Simulation summary

We ran r2SCAN on the (10-10) surface of Nb5Si3B (space group P63/mcm) (remark: on (10−10), O next to Nb, H to Nb and Si) and found that its r²SCAN barrier height ΔE‡ for dissociating adsorbed H₂O is 0.42 eV, its r2SCAN dissociative adsorption energy of H₂O (adjacent fragments) is -1.38 eV and its H₂O dissociation TS energy (r2SCAN) is -0.427 eV.
We ran r2SCAN on Hf2Ga3Al (space group Cmmm) and found that its atomic volume is 17.2 Å³ per atom.
When Ca1 Lu2 N4 Zr1 (space group Cmmm) is calculated with r2SCAN, the ρ_calc is 8.40 g cm⁻³, the energy relative to the most stable decomposition products is 5 meV/atom and the crystal binding energy relative to isolated atoms is 6.36 eV/atom.
When the (112) surface of Si1 Ta2 (space group I4/mcm) is calculated with r2SCAN, the E_surf is 2.66 J/m2.
When Al1 Ge1 Ni1 (space group F4̄3m) is calculated with r²SCAN+rVV10, the shear modulus is 60 GPa and the Young's modulus is 157 GPa.
When TlV3O8 (space group P21/m) is calculated with r2SCAN, the K0 is 32 GPa.
We ran HSE06 on Y3Mg2CrS8 (space group R-3m) and found that its calculated minimum vertical gap between the valence and conduction bands is 2.47 eV and its calculated band-gap energy (incl. SOC) is 2.28 eV.
We ran r²SCAN+rVV10 on Ba1 Bi2 Ga1 (space group I4/mmm) and found that its atomic volume is 32.7 Å³ per atom.
We ran HSE06 on Bi3 O6 Y1 (space group R3̄) and found that its calculated band gap Eg is 3.51 eV.
We ran the study of adsorption in HSE06 (starting from r²SCAN's structures) on the (100) surface of NaCl-type ThN and found that its HSE06 adsorption energy of O is -1.371 eV.
We ran r²SCAN+U on MgAl2O4 spinel (space group Fd-3m) and found that its atomic volume is 9.4 Å³ per atom. In the lab, MgAl2O4 (Fd-3m) shows a volume of 9.42 Å³/atom (diffraction).
We ran r²SCAN+rVV10 on chalcopyrite LiGaSe₂ and found that its E_form is -1.04 eV/atom.